DFT results

compound	space group	case	theory	remark	atomic volume [Å³/atom]	measured
cubic Cl3CsHg	Pm-3m	+1.5% [110] uniaxial strain	MACE-MPA-0 (machine-learned potential)	-	31.8	unstrained Cl3CsHg (Pm-3m): volume 32.20 Å³/atom (diffraction)
N2SnZn	R3m	under 10 GPa pressure	DFT-PBEsol	-	12.7	-
Ba2Ge2O5S	Pmm2	-	MACE-MPA-0 (machine-learned potential)	-	16.2	-
HfWN2	P-6m2	+2% biaxial strain in the (10-10) plane	DFT (LDA)	-	10.9	-
ordered Ge0.75Si0.25O2	R-3	-	rigid-ion Morse (force field)	-	8.7	-
ordered Sc0.375In0.25Al0.375N	Cm	ε_biax = +0.75% in the (010) plane	DFT-PBE	-	11.0	-
MnTe2Zn	R3m	-	PET-OMat-S (machine-learned potential)	not the ground state	30.9	-
AlGa5N6	P3m1	ε_biax = +0.8% in the (0001) plane	DFT-PBEsol	-	11.3	-